Q: What does HSE06 hybrid DFT give for the neutral Ge vacancy (VGe) in La2Ni2GeSi [P-6m2, No. 187] (pure-element reservoirs, 24-atom supercell) (remark: doubtful: it includes the strain energy of another functional's geometry)?
A: The E_form is 2.59 eV.

Q: What does vdW-DF3-opt1 give for a (100)-oriented surface of NbPd7 [I4/mmm, No. 139] (3.9 Å slab) (remark: doubtful: it includes the strain energy of another functional's geometry)?
A: The surface formation energy is 2.06 J/m².

Task: estimate the r2SCAN meta-GGA result for the (100) surface of ScRhAu2 [I4/mmm] (9.7 Å film).
Answer: average DOS within approximately ±0.2 eV of the Fermi level 0.509 states/eV per atom

Q: What does DFT (PBEsol) give for Ge substituting for V in D022 VAl3 [I4/mmm] (1 in 9)?
A: The substitution energy is 2.92 eV.

Q: What does r2SCAN+D3(BJ) give for the neutral Hf vacancy (VHf) (site 1 of 2) in Hf3ZrRu4 [Pmmm, No. 47] (calculated in a cell of 32 atoms)?
A: The average DOS within approximately ±0.4 eV of the Fermi level is 0.278 states/eV per atom.

Task: estimate the DFT (PBEsol) result for a Bi substitutional on Cd (BiCd) (site 2 of 2) in Cd2GeSiP4 [I-4, No. 82] (1 in every 10 substituted).
Answer: substitution energy 2.09 eV

Task: estimate the TM result for an In substitutional on Zn (InZn) (site 2 of 3) in HgZn3Se2Te2 [R3m, No. 160] (1 in every 12 substituted) (remark: doubtful: it includes the strain energy of another functional's geometry).
Answer: substitution energy 0.81 eV

Task: estimate the DFT (PBEsol) result for the neutral Sn vacancy (VSn) in Sc5Sn3 [P63/mcm, No. 193] (calculated in a cell of 32 atoms).
Answer: average DOS within approximately ±0.4 eV of the Fermi level 0.886 states/eV per atom

Task: estimate the MS-B86bl result for the (010) surface of TiTa2Mo [Immm] (9.2 Å film).
Answer: average DOS within approximately ±0.2 eV of the Fermi level 1.064 states/eV per atom

Q: What does HSE06 hybrid DFT give for a neutral Mg antisite on the Ni site (MgNi) in Mg3Ni2Ga [Fd-3m, No. 227] (pure-element reservoirs, 24-atom supercell) (remark: doubtful: it includes the strain energy of another functional's geometry)?
A: The E_form is 1.20 eV.

Q: What does DFT (PBEsol) give for a Ce substitutional on Y (CeY) (site 3 of 4) in Ba3Y4O9 [R3, No. 146] (1 in every 8 substituted)?
A: The total spin moment per cell is 1 μ_B and the largest local magnetic moment (spin contribution) is 0.597 μ_B.

Q: What does vdW-DF2 give for Hf3Ti3GeSi2 [P-62m] (remark: doubtful: it includes the strain energy of another functional's geometry)?
A: The E_form is -0.48 eV atom⁻¹.

Task: estimate the OFR2 result for chalcopyrite CdSiAs2 [I-42d, No. 122].
Answer: theoretical largest gap near E_F 0.773 eV and theoretical gap between the highest occupied and lowest unoccupied levels 0.773 eV
Experiment gives it a band gap of 1.6 eV.

Task: estimate the r2SCAN meta-GGA result for a neutral Ti vacancy in CuTiO3 [P-1] (30-atom cell).
Answer: total spin moment per cell 0.000 μ_B and largest local magnetic moment (spin contribution) 0.633 μ_B

Task: estimate the DFT-LDA result for MnHfAs2 [P-3m1, No. 164] (remark: doubtful: it includes the strain energy of another functional's geometry).
Answer: E_form -0.53 eV atom⁻¹

Task: estimate the SCAN+rVV10 result for Ta3V2S8 [C2/m, No. 12] (remark: doubtful: it includes the strain energy of another functional's geometry).
Answer: enthalpy of mixing ΔH_mix from the C2/m end members V5S8 and Ta5S8 -12.68 meV/atom